Dy3Si3O10F (P21/c): calculated and measured properties

Volume. Calculations give 12.34 Å³/atom with r²SCAN. Measurements give 12.44 Å³/atom (diffraction).